Mn2CoAl in F-43m, +1% strain along the [001] axis, no transverse cell relaxation by r2SCAN → magnetization M 2.00 μB/atom; vs experiment: Mn2CoAl (F-43m): net moment 0.482 μB/atom (on a polycrystal)
BaMnFeP2 in I-4m2 by r2SCAN (remark: doubtful: the cells may be in different spin or electronic states, so their differences needn't come from the stated change) → V/N 20.2 Å³ per atom
Pd4Ag4AlGa in Cmmm by vdW-DF-cx (remark: doubtful: it includes the strain energy of another functional's geometry) → mixing energy relative to Pd2Ag2Al and Pd2Ag2Ga in the I4/mmm structure -0.354 meV per atom
PtRh4Ti5 in P4/mmm by r2SCAN+rVV10 → V/N 14.8 Å³ per atom
AlGa3TiO8 in Cm by r2SCAN → hole eff. mass (directional harmonic avg.) 3.025 m0, largest normal-mode wavenumber at the simulation cell's Brillouin-zone center 815.7 1/cm, mixing energy relative to Ga4TiO8 and Al4TiO8 in the C2/m structure 1.051 meV per atom
Na2HgSnS3Te in Cm by r2SCAN+SOC (remark: doubtful: it includes the strain energy of another functional's geometry) → formation energy -0.72 eV/atom
scandium(III) sulfide in R-3c, biaxially strained by -0.8% in the (11-20) plane by r2SCAN → theoretical electronic band gap 1.86 eV; vs experiment: unstrained Sc2S3 (Fddd): band gap 2.8 eV
MgHg3SeTe3 in R3m by r2SCAN → V/N 33.6 Å³ per atom
MgO2 in Pa-3, -1.5% biaxial strain in the (001) plane by PBEsol+D3(BJ) → V/N 9.1 Å³ per atom
ordered BeS0.5Se0.5 in P-4m2, external pressure of 4 GPa by r2SCAN → V/N 15.2 Å³ per atom
Cu7Al in Fm-3m by HSE06 → theoretical electronic band gap 0.00 eV
RuIr3 in Fmmm by HISS → theoretical electronic band gap 0.00 eV
Mo2H in I41/amd by SG4 → density of states N(E) averaged over approximately EF ± 0.4 eV 0.738 states/eV per atom
Sc2Cu2GeSn in P3m1 by PBEsol → formation energy -0.63 eV/atom
WRu3In2 in P4/mmm by PET-OMat-S (machine-learned potential) → isotropic shear modulus μ (Hill approximation) 73.16 GPa, Young's modulus (Voigt–Reuss–Hill average) 193.8 GPa, elastic stiffness coefficient c11 257.8 GPa, elastic stiffness coefficient c12 171.0 GPa, elastic stiffness coefficient c13 142.1 GPa, elastic stiffness coefficient c33 238.9 GPa
molybdenum mononitride in P63/mmc, +1% [0001] uniaxial strain by r2SCAN+D3(BJ) → V/N 9.9 Å³ per atom; vs experiment: unstrained MoN (P63mc): volume 10.01 Å³/atom (diffraction)